Computed values

MACE-MPA-0+D3(BJ) (machine-learned potential) gives CuSbPCl (space group P3m1) (remark: without LO-TO splitting) a highest zone-center phonon of 241 cm-1.
PET-OMat-S (machine-learned potential) gives Pb4SeS3 (space group No. 221) (remark: without LO-TO splitting) a highest zone-center phonon of 98 cm-1.
In experiments on unstrained InP (zinc blende (B3), F-43m), the highest zone-centre phonon is 306.9 cm⁻¹ (confocal micro-Raman). DFT-PBEsol gives wurtzite indium phosphide (space group No. 186) (-1.6% uniaxial strain parallel to [1-100]) (remark: without LO-TO splitting) a highest zone-center phonon of 328 cm-1.
MACE-MPA-0 (machine-learned potential) predicts that Ta3Ru2Rh2Co5 (space group No. 25) (remark: without LO-TO splitting) has a highest zone-center phonon of 226 cm-1.
DFT-PBEsol gives ZnSnN2 (space group P3m1) (remark: without LO-TO splitting) a highest zone-center phonon of 616 cm-1.
DFT-PBEsol predicts that Al2AsSb (space group Pmm2) (remark: without LO-TO splitting) has a highest zone-center phonon of 293 cm-1.
DFT-PBE gives SnBi (space group No. 119) (biaxially strained by +2.4% in the (100) plane) (remark: without LO-TO splitting) a highest zone-center phonon of 81 cm-1.
PET-OMat-S (machine-learned potential) gives Ir2Cu (space group No. 140) (remark: without LO-TO splitting) a highest zone-center phonon of 435 cm-1.
DFT-r2SCAN gives trimolybdenum silicide (space group No. 225) (remark: without LO-TO splitting) a highest zone-center phonon of 300 cm-1.
PET-OMat-S (machine-learned potential) gives PdFe (space group No. 187) (remark: without LO-TO splitting) a highest zone-center phonon of 238 cm-1.
MACE-MPA-0 (machine-learned potential) gives a sheet of GeBi2Te4 (under an in-plane biaxial strain of +0.8%) (remark: without LO-TO splitting) a highest zone-center phonon of 186 cm-1.
DFT-PBE predicts that CaSrSn2O6 (space group No. 121) (remark: without LO-TO splitting) has a highest zone-center phonon of 716 cm-1.
DFT (LDA) gives CuGaSi (space group No. 129) (remark: without LO-TO splitting) a highest zone-center phonon of 329 cm-1.
DFT-PBEsol predicts that PZT 50/50 (space group No. 38) (remark: without LO-TO splitting) has a highest zone-center phonon of 788 cm-1.
MACE-MPA-0+D3(BJ) (machine-learned potential) gives CdHg4S5 (space group I-4m2) (remark: without LO-TO splitting) a highest zone-center phonon of 264 cm-1.
MACE-MPA-0 (machine-learned potential) gives Sn3Hf3N8 (space group Imm2) (remark: without LO-TO splitting) a highest zone-center phonon of 718 cm-1.